Calculated properties

Within PBEsol, K2SrCdSb2 (P-4m2) (on the lattice of Rb2SrCdSb2) (remark: doubtful) is found to have a direction-averaged hole mass mh (harmonic mean) of 0.292 m_e.
In3GaAs3Sb (Amm2) was studied in r²SCAN, where its E_f equals -0.35 eV per atom.
Within LAK, Ru2TiNiAl4 (P4mm) is found to have a D(E) averaged from about 0.2 eV below to about 0.2 eV above EF of 0.507 states/eV per atom.
Be2BO3H (R-3c) ((0001)-plane biaxial strain: +3%) was studied in PBEsol (remark: doubtful: two programs disagree under PBEsol), where its E(ε) − E(0) equals 20.32 meV atom⁻¹.
SiCl3 (R-3) was studied in vdW-DF2, where its elastic constant C33 equals 25.95 GPa, its elastic constant C44 equals 1.97 GPa and its isotropic Poisson ratio (VRH) equals 0.320.
N (P-1) (-1.5% uniaxial deformation along [010]) was studied in r²SCANh, where its theoretical electronic band gap equals 8.39 eV. Experimentally, N2 (Pa-3) has an optical gap of 8.5 eV (film, 6 K, VUV absorption).
Within PBEsol, Al3AsSb2 (Cm) is found to have an average distance from the Al site to its first coordination shell of 2.967 angstrom.
MgPbZn4Te6 (P3m1) (lattice parameters set to MgHgZn4Te6 values) was studied in HSE06, where its theoretical electronic band gap equals 1.47 eV.
Within TM, Cs2KVBr6 (Fm-3m) is found to have an E_f of -1.67 eV per atom.
Co4PtCu4 (I4/mmm) was studied in MACE-MPA-0 (machine-learned potential), where its elastic constant C44 equals 106.6 GPa, its isotropic Poisson ratio (VRH) equals 0.311, its aggregate compressional wave velocity VP equals 4.951 km s⁻¹, its speed of sound (shear waves, polycrystal) equals 2.592 km s⁻¹ and its elastic Debye temperature θD equals 376.4 K.
Bi2SO5 (P1) was studied in HSE06, where its theoretical minimum direct band gap equals 3.753 eV and its direction-averaged hole mass mh (harmonic mean) equals 0.837 m_e.
Within PBEsol, RuPd3 (Pm-3m) is found to have a min. optical phonon freq. at Γ (imag. as negative) of 162.9 cm-1.
CrWN2 (Cm) (-1.5% biaxial strain in the (001) plane) was studied in LDA, where its D(E) averaged from about 0.4 eV below to about 0.4 eV above EF equals 0.608 states/eV per atom and its maximum site-projected spin moment equals 1.480 μ_B.
GeSi5N8 (F-43m) was studied in WC, where its E_f equals -1.15 eV per atom.
C4H6N4O4 (R-3) (at 4 gigapascals) was studied in r²SCAN+D3(BJ), where its atomic volume equals 7.9 Å3/atom. Measurements on C4H6N4O4 (R-3) at ambient pressure find a volume of 9.41 Å³/atom (293 K, diffraction).
Within PBEsol, Ba2MnN3 (P-1) (lattice parameters set to Ca2MnN3 values) is found to have a nearest-neighbor distance averaged over all atoms of 1.934 angstrom and an average Ba-site bond length (7 nearest neighbors) of 2.602 angstrom.
SnTe2 (P-6m2) was studied in r²SCAN+rVV10, where its atomic volume equals 31.0 Å3/atom.
TaVO5 (Pmc21) was studied in r²SCAN, where its ρ equals 4.804 g cm⁻³, its nearest-neighbor distance averaged over all atoms equals 1.773 angstrom, its lattice parameter a equals 3.398 angstrom, its lattice constant b equals 11.94 angstrom, its lattice parameter c equals 5.315 angstrom and its average V-site bond length (5 nearest neighbors) equals 1.830 angstrom.
wurtzite MnTe (P63mc) (-2% biaxial strain in the (10-10) plane) was studied in PBEsol (remark: not the ground state), where its lattice parameter c equals 7.071 angstrom, its ρ equals 5.031 g cm⁻³, its nearest-neighbor distance averaged over all atoms equals 2.694 angstrom, its shortest Te nearest-neighbour distance equals 2.694 angstrom, its maximum first-shell bond length around tellurium equals 2.701 angstrom and its out-of-plane strain ε⊥ for the (10-10) orientation equals 2.457 %. Measurements on unstrained MnTe (hexagonal, P63/mmc) find a density of 6 g/cm³ (298 K). Measurements on unstrained MnTe (wurtzite, P63mc) find a = 4.48, c = 7.32 Å (298 K).
Within GFN1-xTB (tight binding), WS2 (P-6m2) (at 3 gigapascals) (remark: doubtful: it relaxed to a cell whose proportions differ from the given one's by over 8%) is found to have a theoretical electronic band gap of 1.81 eV. When WS2 (P-6m2) is measured, the optical gap is 2.0 eV (film, 1 layer, photoluminescence).
Sn3GeTe4 (Pmmm) was studied in PET-OMat-S (machine-learned potential), where its total energy with respect to the P2/c-ordered phase equals 5.364 meV atom⁻¹.
Mg2Au3Ag4 (C2/m) was studied in SevenNet-0 (machine-learned potential), where its atomic volume equals 18.0 Å3/atom.
Within HSE06, CdTiN2 (P3m1) (lattice parameters set to ZnTiN2 values) is found to have a theoretical electronic band gap of 2.53 eV.
Within rVV10, monoclinic benzene (C6H6) (at 1 gigapascals) (remark: without LO-TO splitting) is found to have a highest optical phonon frequency at Γ of 3124 cm-1.
Cd3Zn4SSe6 (Cm) (-0.75% uniaxial strain along [010]) was studied in HSE06, where its atomic volume equals 24.9 Å3/atom.
Within HSE06, GeSe2 (Fdd2) (sheared by +3.6% between the [100] and [010] axes) is found to have a theoretical minimum direct band gap of 2.571 eV. As measured, unstrained GeSe2 (P21/c) has a band gap of 2.5 eV (crystalline).
C6H8N10O10 (P-1) was studied in HSE06+D3, where its maximum first-shell bond length around hydrogen equals 1.029 angstrom.
Sr2FeAsO6 (I4/m) (spin-unpolarized) was studied in r²SCAN, where its theoretical electronic band gap equals 0.00 eV.
AgAu (R-3m) was studied in MACE-MPA-0 (machine-learned potential), where its atomic volume equals 18.0 Å3/atom.
W3VSe8 (P-6m2) was studied in r²SCAN+rVV10 (remark: doubtful: it includes the strain energy of another functional's geometry), where its E_f equals -0.66 eV per atom.
Sc2Se3 (R-3) was studied in r²SCAN, where its direction-averaged hole mass mh (harmonic mean) equals 0.352 m_e.
LaInCuTeSe2 (Pm) was studied in PBEsol, where its atomic volume equals 27.4 Å3/atom.